B2 ScRu (Pm-3m), +1.5% strain applied along the [110] axis by DFT (PBE) (remark: without LO-TO splitting) → top zone-centre optical mode 211 cm-1
orthorhombic In4PAs2Sb (Amm2), -1.6% strain applied along the [010] axis by DFT (PBE) → cell volume per atom 30.3 Å³/atom
VNbC2 (P-6m2) by DFT (PBE) → average DOS within approximately ±0.2 eV of the Fermi level 0.766 states/eV per atom, mean Fermi speed 2.881 10⁵ m/s, spin polarisation of the electronic states near the Fermi level 4.50 %, maximum atom-resolved spin moment 0.515 μB
LaYCuO4 (Aem2), +1.2% biaxial strain in the (010) plane by DFT (PBE) → maximum distance from La to its first-shell neighbors 2.936 Å, lattice strain perpendicular to the (010) planes -1.066 %
Cu2ZnSnSe4 (Fmm2) by PET-OMat-S (machine-learned potential) → cell volume per atom 23.9 Å³/atom [expt.: Cu2ZnSnSe4 (I-42m): volume = 22.93 Å³/atom (diffraction)]
tetragonal PdPb2 (I4/mcm), (001)-plane biaxial strain: +1%, cell clamped out of plane by PET-OMat-S (machine-learned potential) → strain energy 1.972 meV/atom, mean in-plane normal stress in the tension-positive convention 1.244 GPa
monoclinic Ga8P5As3 (Pm) by DFT (PBE) → a-axis length 6.493 Å, b lattice parameter 7.891 Å, unit-cell parameter c 6.827 Å, crystallographic density D_x 4.450 g cm⁻³, mean nearest-neighbour (NN) spacing 2.399 Å, angle between the a and c axes of the conventional cell 90.00 °
MgAl2CSi (P3m1), at 3 GPa by DFT (PBE) → cell volume per atom 14.9 Å³/atom
rhombohedral Li2TaOsS6 (R3) by MACE-MPA-0 (machine-learned potential) → arithmetic mean of the Voigt and Reuss shear moduli 16.37 GPa, Young's modulus (Voigt–Reuss–Hill average) 44.36 GPa, C11 81.52 GPa, C12 32.90 GPa, C13 37.23 GPa, C33 81.50 GPa
HfSi5C6 (P3m1) by DFT (PBEsol) → cell volume per atom 11.2 Å³/atom
rutile TiO2 (P4_2/mnm), (001)-plane biaxial strain: +2.25%, cell clamped out of plane by Buckingham (force field) (remark: without LO-TO splitting) → top zone-centre optical mode 793 cm-1 [expt.: unstrained TiO2 (rutile, P42/mnm): highest zone-centre phonon = 826 cm⁻¹ (Raman)]
TiPtNi2Si4 (Pm), -0.8% biaxial strain in the (001) plane by DFT (PBEsol) → average DOS within approximately ±0.2 eV of the Fermi level 0.337 states/eV per atom
tetragonal K2NiO2 (I4/mmm) by PET-OMat-S (machine-learned potential) → lowest zone-center optical phonon frequency (negative if imaginary) 89.27 cm-1
Ru3NiSi4 (Pm), -2.4% biaxial strain in the (100) plane by DFT (LDA) → average DOS within approximately ±0.2 eV of the Fermi level 0.383 states/eV per atom
Sc3CoC4 (Immm), -1% uniaxial strain along [100] by DFT (r2SCAN) → maximum distance from Sc to its first-shell neighbors 2.370 Å, average lateral strain 0.246 %
ScAlN2 (R3m) by PET-OMat-S+D3(BJ) (machine-learned potential) → E_form -1.53 eV atom⁻¹